DFT results

Within DFT-r2SCAN, In3GaP4 (I-42m) is found to have a calculated least direct gap of 1.25 eV. In the lab, In0.75Ga0.25P (P63mc) shows a band gap of 1.6 eV (nanostructure, 10 K, photoluminescence assigned to band-to-band emission).
rutile GeO2 (P42/mnm) was studied in r²SCAN, averaged at 300 K, where its mean hole mass equals 1.39 mₑ.
Within PBEsol bands without spin, cubic SrVO$_{3}$ (Pm$\bar{3}$m, No. 221) (wavelength: 1064) is found to have a free electrons' plasma energy from the bands of 4.21 eV, a plasma edge from the bands of 1.68 eV, a ε1 at 1064 nm from the bands of -7.7 and a ε2 at 1064 nm from the bands of 1.3.
MgZn$_{2}$O$_{3}$ (R3m, No. 160) (thickness: 300, lifetime: 1) was studied in a device simulation on DFT inputs, where its responsivity at 222 nm equals 158 mA/W, its current in sunlight, as log10 of nA/cm² equals 3.6, its external quantum efficiency at 222 nm equals 88 % and its longest wavelength at which the response is half its peak equals 310 nm.
Within DFT-r2SCAN, perovskite-type RbNbO3 (Amm2) is found to have a formation energy of -2.7 eV/atom.
Within r²SCAN+rVV10, GaSb is found to have a net magnetic moment of 0.0 μB/atom.
Within DFT-r2SCAN, Ga$_{4}$As$_{3}$P (P$\bar{4}$3m, No. 215) is found to have a density-of-states mass of the electrons of 0.07 mₑ, a density-of-states mass of the holes of 1.26 mₑ and a static permittivity of 12.9.
Within anisotropic Eliashberg theory in r²SCAN, white tin (Sn) (mu star: 0.09) is found to have a superconducting temperature by anisotropic Eliashberg theory in r2SCAN of 5.1 K. Experiment gives it a superconducting temperature of 3.75 K (white).
KPdF$_{3}$ (R$\bar{3}$c, No. 167) was studied in RPA, where its coupling between nearest neighbours by the RPA (positive if antiferromagnetic) equals 42.05 meV.
Within HSE06's form, relaxed, a nitrogen-for-oxygen substitution in ZnO is found to have a defect's donor level in the relaxed hybrid, below the conduction-band bottom of 2.34 eV, a defect's acceptor level in the relaxed hybrid, above the valence-band top of 1.72 eV and a defect's deepest level in the relaxed hybrid, from the nearer band edge of 1.20 eV.
Within r²SCAN+rVV10, POCl$_{2}$F (Cmc2$_{1}$, No. 36) is found to have a volume of 22 Å³/atom.
LiEuN (P42/mmc) (low: 30, high: 60, field: 5) was studied in DFT-HSE06, where its temperature of the largest entropy change equals 88 K.
rhombohedral perovskite CsGeBr$_{3}$ was studied in DFT-HSE06, where its band gap by HSE06 equals 1.89 eV.
Within PBEsol, with no atom moved, LiMnSiO$_{4}$ (P2$_{1}$2$_{1}$2$_{1}$, No. 19) (element: Li) is found to have a mean voltage for removing all the Li, by plain PBEsol of 3.44 V.
TlPbBi$_{2}$ (P4/mmm, No. 123) was studied in DFT-r2SCAN, where its calculated band gap equals 0.0 eV.
PbBi (P$\bar{6}$m2, No. 187) was studied in DFT-r2SCAN, where its density equals 11.04 g/cm³, its energy above competing phases equals 94 meV/atom, its cohesive energy equals 2.46 eV/atom and its states at Fermi level equals 0.53 per eV per atom.
CuPt-type InGaP$_{2}$ was studied in DFT-r2SCAN, where its density equals 4.45 g/cm³, its energy above competing phases equals 42 meV/atom and its cohesive energy equals 3.41 eV/atom.